Sn<sub>2</sub>Ge<sub>3</sub>SiN<sub>8</sub> (R3m, #160), +1.5% axial strain in the [0001] direction
functional: r²SCAN
frequency of the lowest Γ-point optical mode (negative values denote imaginary frequencies): 117.4 1/cm
direction-averaged lattice contribution to the thermal conductivity at 300 K: 10.38 W/(m·K)
κ<sub>ph</sub>(300 K) perpendicular to the c axis: 11.14 W/(m·K)
mean phonon thermal conductivity κ<sub>ph</sub> at 300 K, excluding phonon-isotope scattering: 10.57 W/(m·K)

Li5AgCu4 (Cmmm), -2.25% uniaxial strain along [100]
functional: r2SCAN+rVV10
density of states within about 0.2 eV of the Fermi energy: 0.291 states/eV per atom

Mo<sub>2</sub>WTaS<sub>8</sub> (P3m1, #156), with the lattice vectors of TaWV<sub>2</sub>S<sub>8</sub>
functional: vdW-DF-cx
calculated E<sub>g</sub>: 0.00 eV

RuTaSi (Cmcm, #63)
functional: GGA-PBEsol
longitudinal acoustic velocity (polycrystalline average): 5.902 km s⁻¹
transverse wave speed c<sub>T</sub> in a polycrystalline solid: 3.159 km s⁻¹
Debye temperature from elastic constants: 429.9 K
lab value: RuTaSi (orthorhombic TiFeSi type, Ima2): Debye temperature = 296 K (ceramic, calorimetric, low-temperature specific heat)

Ga<sub>2</sub>AgSc (P4/mmm, #123)
functional: GGA-PBEsol
Debye temperature from elastic constants: 329.5 K

NiAl (nickel monoaluminide) (P6/mmm, #191)
functional: HSE
remark: without LO-TO splitting
top zone-centre optical mode: 387 1/cm

BaHfAs2O8 (P-3)
functional: HSE
lattice parameter along the a axis: 5.362 Å
c-axis lattice parameter: 7.708 Å
mass per unit volume: 5.136 g/cc
⟨d<sub>NN</sub>⟩: 1.815 Å

Zn<sub>2</sub>Cs<sub>2</sub>AsSb (P-6m2, #187)
functional: r²SCAN
mass per unit volume: 4.851 g/cc
⟨d<sub>NN</sub>⟩: 2.992 Å
lattice parameter along the a axis: 4.426 Å
c-axis lattice parameter: 11.97 Å
average Cs-site bond length (12 nearest neighbors): 3.936 Å

In<sub>6</sub>As<sub>5</sub>N (P31m, #157), (10-10) in-plane biaxial strain of +1%
functional: GGA-PBEsol
strain energy: 1.702 meV per atom
mean biaxial stress (tension positive): 1.106 GPa

HgPb<sub>4</sub>Se<sub>3</sub>Te<sub>2</sub> (R3m, #160)
functional: GFN1-xTB (tight binding)
frequency of the lowest Γ-point optical mode (negative values denote imaginary frequencies): 42.56 1/cm

ZnBe<sub>3</sub>S<sub>3</sub>Te (R3m, #160)
functional: PET-MAD-S 1.6 (machine-learned potential)
bulk elastic modulus: 78 GPa

hexagonal-diamond germanium, sheared by +4.5% between the [0001] and [11-20] axes
functional: r²SCAN
⟨d<sub>NN</sub>⟩: 2.440 Å
minimum distance from Ge to its nearest neighbors: 2.440 Å
largest Ge–ligand distance in the first coordination shell: 2.470 Å

kotulskite (PdTe) (P63/mmc), +2.4% uniaxial strain along [1-100], other dimensions held
functional: r²SCAN
density of states within about 0.2 eV of the Fermi energy: 0.520 states/eV per atom
strain energy: 4.975 meV per atom
longitudinal stress in uniaxial tension (+) or compression (−): 2.991 GPa

HgNaCsS<sub>2</sub> (I-4m2, #119)
functional: vdW-DF-C09
hole eff. mass (directional harmonic avg.): 0.428 m0
polycrystalline shear modulus in the Voigt-Reuss-Hill approximation: 17.10 GPa
aggregate Young's modulus Y (VRH): 42.70 GPa
elastic stiffness constant C<sub>11</sub>: 60.58 GPa
elastic stiffness constant C<sub>12</sub>: 17.32 GPa

LaSO<sub>3</sub>Cl (P2<sub>1</sub>/m, #11)
functional: HSE
calculated E<sub>g</sub>: 6.26 eV

InAgAu<sub>4</sub> (C2/m, #12)
functional: rev-vdW-DF2
ΔH<sub>f</sub>: -0.09 eV per atom

LuSbS (I4/mmm, #139)
functional: GGA-PBEsol
elastic stiffness constant C<sub>33</sub>: 168.0 GPa
elastic stiffness constant C<sub>44</sub>: 32.55 GPa
isotropic Poisson ratio (VRH): 0.290
longitudinal acoustic velocity (polycrystalline average): 4.069 km s⁻¹
transverse wave speed c<sub>T</sub> in a polycrystalline solid: 2.214 km s⁻¹
Debye temperature from elastic constants: 261.4 K

RbH2I (Pmmn)
functional: r²SCAN
remark: without LO-TO splitting
top zone-centre optical mode: 4386 1/cm

cubic hafnium oxide (Fm-3m, #225)
functional: PET-OMAD-S+D3(BJ) (machine-learned potential)
total-energy difference E − E_Pca21: 39.26 meV per atom

AgAuCaSr (F-43m, #216)
functional: DFT-LDA
volume per atom: 24.2 Å^3/atom

K2ZnCl4 (I4/mmm)
functional: r²SCAN
remark: without LO-TO splitting
top zone-centre optical mode: 240 1/cm

Ba<sub>2</sub>TeO (P4/mmm, #123)
functional: r²SCAN
mass per unit volume: 4.973 g/cc
⟨d<sub>NN</sub>⟩: 3.265 Å
average nearest-neighbor distance around O (CN = 6): 3.268 Å
average nearest-neighbor distance around Te (CN = 6): 3.268 Å

Be<sub>4</sub>Te<sub>3</sub>Se (Amm2, #38), (010) in-plane biaxial strain of +3%, no out-of-plane cell relaxation
functional: AM05
frequency of the lowest Γ-point optical mode (negative values denote imaginary frequencies): 37.22 1/cm

FeCo<sub>2</sub>Si (Fm-3m, #225)
functional: r²SCAN
density of states within about 0.2 eV of the Fermi energy: 0.180 states/eV per atom
mean Fermi speed: 8.861 10⁵ m/s
near-E<sub>F</sub> spin polarization: 58.03 %
highest spin magnetic moment among all atomic sites: 3.131 μB
lab value: ordered moment = 2.6 μB (L2_1 full Heusler, for Fe, 300 K, XMCD at L2)

NaSbTe<sub>2</sub> (P4mm, #99)
functional: HSE
volume per atom: 32.2 Å^3/atom

Sn<sub>2</sub>BaTe<sub>3</sub> (C2/c, #15)
functional: TPSS
remark: doubtful: it includes the strain energy of another functional's geometry
ΔH<sub>f</sub>: -0.74 eV per atom

AlIrHfBa (F-43m, #216)
functional: HSE
remark: doubtful: two programs disagree under PBEsol
index of refraction at 193 nm: 1.661
k at 193 nm: 2.132

In<sub>2</sub>PtIrMg<sub>4</sub> (P-6m2, #187)
functional: rev-vdW-DF2
volume per atom: 19.5 Å^3/atom

Hf<sub>5</sub>BN<sub>4</sub> (I4/m, #87), at p = 3 GPa
functional: PET-OMAD-S (machine-learned potential)
frequency of the lowest Γ-point optical mode (negative values denote imaginary frequencies): 131.9 1/cm

LaFCl<sub>2</sub> (C2/c, #15)
functional: SCAN0
calculated lowest direct band-gap energy E<sub>dir</sub>: 7.816 eV

LiNaK<sub>2</sub>Te<sub>2</sub> (P-4m2, #115)
functional: DSH
calculated E<sub>g</sub>: 3.94 eV

In<sub>2</sub>RhPd (Fm-3m, #225)
functional: PET-OMat-S (machine-learned potential)
frequency of the lowest Γ-point optical mode (negative values denote imaginary frequencies): 90.40 1/cm